Computed values

crystal  symmetry  case  method  theoretical bandgap energy [eV]  experimental value
tetragonal BeMgCd2Te4  P-42m  -  HSE12s  2.38  -
Y4N2S2Se  C2/m  -  hybrid DFT (HSE06)  2.28  -
trigonal ZrPt2S2Te4  P3m1  (0001) plane strained biaxially by +1.5%  hybrid DFT (HSE06)  0.00  -
rhombohedral Sb2Se2Te  R3m  -3% uniaxial deformation along [0001], cell otherwise fixed  OFR2  0.35  -
orthorhombic TaV2C2  Immm  -  hybrid DFT (HSE06)  0.00  -
MgSO4  Pmn21  -  hybrid DFT (HSE06)  7.91  -
tetragonal Y4Ru3In  P4/mmm  -  PBEsol+DMFT  0.00  -
trigonal GaAl2As3  P3m1  (10-10) plane strained biaxially by -1%  PBE0-1/3  3.08  -
PtNi2Pb  I-4m2  -  DFT (r2SCAN)  0.00  -
hexagonal BaCdPH  P6_3mc  at the lattice parameters of BaCaPH  DFT (PBEsol)  0.41  -
monoclinic Sc2InAlN4  P2/m  -  GW (G₀W₀@r2SCAN)  2.57  -
1T-platinum(IV) sulfide  -  -  HSE06+D3(BJ)  1.17  band gap = 0.95 eV
hexagonal zirconium(II) oxide  -  +1.6% [1-100] uniaxial strain  HSE12  0.00  -
cubic Mo6AlGe  Pm-3  -  HISS  0.00  -
orthorhombic SrMnRhAs2  F222  -  DFT (PBEsol)  0.00  -
kotulskite (PdTe)  P63/mmc  +1.2% uniaxial strain along [1-100]  hybrid DFT (HSE06)  0.00  unstrained PdTe (P63/mmc): band gap = 0 eV (a metal, no gap)
Mg2HfZrN4  P2/m  +3.6% biaxial strain in the (010) plane  AM05  0.91  -
Ga2Al2In3P7  Imm2  -  AM05  1.46  -
RuSn2  I4/mcm  -2% biaxial strain in the (110) plane  HISS  0.00  -
Ca2PbBr6  C2/m  -  hybrid DFT (HSE06)  4.31  -
monoclinic Hf2ZrS4Se2  Cm  -  DSH  1.79  -
YSeI  Pmmn  -3% biaxial strain in the (001) plane  HSE06+D3  2.94  -
MoZn2Al  P4/mmm  +4.5% shear strain between [100] and [001]  OFR2  0.00  -
hexagonal TiIrPt  P6_3/mmc  -  hybrid DFT (HSE06)  0.00  -